With PET-MAD-S 1.6 (machine-learned potential), we obtain for RbLiTa2O6 in Amm2 a volume of 13 Å³/atom. Calculations on PAsO4 in Pnma (-2% biaxial strain parallel to (100)) with r²SCAN+D3(BJ) yield a volume of 12 Å³/atom. In the lab, unstrained PAsO4 (Pnma) shows a volume of 12.71 Å³/atom (diffraction). With DFT-PBE, we obtain for MgCu2SnTe4 in I-4 a volume of 31 Å³/atom. Calculations on TlSe-type thallium indium sulfide in I4/mcm with DFT-PBEsol yield a volume of 25 Å³/atom. In experiments on TlInS2 (P63/mmc), the volume is 23.43 Å³/atom (diffraction). Calculations on InGa2P2As in I-4m2 with GFN1-xTB (tight binding) yield a volume of 24 Å³/atom. Calculations on MnFeCoNi5 in Pmm2 (+0.5% biaxial strain parallel to (001)) with MEAM (force field) yield a volume of 11 Å³/atom. With SevenNet-l3i5 (machine-learned potential), we obtain for KCuF2 in P4/mmm a volume of 16 Å³/atom. Calculations on Ga2SeTe2 in R-3m with DFT (LDA) yield a volume of 24 Å³/atom.